Measurements on unstrained W0.5Mo0.5S2 (alloy, 2H, P63/mmc) find a smallest direct gap of 1.94 eV (80 K, reflectance spectroscopy). According to HSE06+D3(BJ), ordered W0.5Mo0.5S2 [#187] (-3% strain along [11-20], no Poisson relaxation) has a calculated smallest direct gap of 2.137 eV.

At the DD-RSH-CAM level, MgZrIrGa [#216] shows a calculated smallest direct gap of 1.621 eV.

According to DD-PBE0, InAl3As2Sb2 [R3m] has a calculated smallest direct gap of 0.909 eV.

According to hybrid DFT (HSE06), SrCu2SiS3Se [#1] has a calculated smallest direct gap of 2.622 eV, a hole mass (harmonic mean over directions) of 0.749 m_e, a shear modulus (Hill average) of 18.88 GPa, a Young's modulus (Hill average) of 49.01 GPa, a Poisson's ratio (Hill average) of 0.298 and a longitudinal speed of sound in a polycrystal of 4.045 km/s.

At the DFT (r2SCAN) level, CaBiO2I [#107] (using the PbBiO2I cell parameters) shows a calculated smallest direct gap of 2.429 eV.

According to DD-r2SCANH, Cd2GeSiAs4 [I-4] (at 6 GPa) has a calculated smallest direct gap of 1.491 eV.

At the r2SCAN+SOC level, Ti4Ni4In2BiSb [I-4] (-1.5% biaxial strain in the (001) plane, other dimensions held) shows a calculated smallest direct gap of 0.500 eV.

According to hybrid DFT (HSE06), ScAgS2 [#166] has a calculated smallest direct gap of 2.879 eV.

According to hybrid DFT (HSE06), KAg3ZrSe4 [#215] (+1.6% strain along [110], no Poisson relaxation) has a calculated smallest direct gap of 2.818 eV, an energy relative to the unstrained cell of 0.858 meV/atom and a uniaxial stress, positive in tension of 0.557 GPa.

According to hybrid DFT (HSE06), SnWMoS6 [Cm] has a calculated smallest direct gap of 0.987 eV.

As measured, unstrained AgGaTe2 (I-42d) has a band gap of 1.15 eV. At the evGW@r2SCAN level, AgGaTe2 [I-42d] (-0.75% uniaxial strain along [110]) shows a calculated smallest direct gap of 1.321 eV.

At the DFT (PBEsol) level, KInS2 [I-4m2] shows a calculated smallest direct gap of 1.661 eV.

At the DD-PBE0 level, NaLiRaSnSe4 [#82] (+3.6% strain along [001], no Poisson relaxation) shows a calculated smallest direct gap of 3.343 eV.

According to MN12-SX, ordered CdS0.2Te0.8 [#160] (+0.8% uniaxial deformation along [1-100]) has a calculated smallest direct gap of 1.024 eV.

At the hybrid DFT (HSE06) level, Zr3Si4C7 [#160] shows a calculated smallest direct gap of 1.522 eV and a hole mass (harmonic mean over directions) of 1.721 m_e.

According to DFT (PBEsol), LuLi2GaS4 [#82] has a calculated smallest direct gap of 3.131 eV.

According to DFT (PBEsol), Sr2HfS4 [#139] has a calculated smallest direct gap of 0.715 eV.

According to DFT (r2SCAN), KBrF2 [#194] has a calculated smallest direct gap of 3.108 eV.

At the hybrid DFT (HSE06) level, AlBN2 [#156] ([11-20]–[1-100] shear strain: +6.75%) shows a calculated smallest direct gap of 6.134 eV.

According to evGW0@r2SCAN, Sn2PbSiO8 [#44] has a calculated smallest direct gap of 2.030 eV.

At the HSE06+D3(BJ) level, Ti2Pt2S6TeSe [#8] shows a calculated smallest direct gap of 1.074 eV and a hole mass (harmonic mean over directions) of 0.563 m_e.

At the DFT (r2SCAN) level, Mg2SeTe [I-42d] (-0.75% biaxial strain in the (100) plane) shows a calculated smallest direct gap of 3.015 eV.

At the DFT (PBEsol) level, LuTaSe4 [#13] shows a calculated smallest direct gap of 0.505 eV.

At the hybrid DFT (HSE06) level, NaRb2TlF6 [#148] ((0001)-plane biaxial strain: -2.25%, cell clamped out of plane) shows a calculated smallest direct gap of 5.798 eV.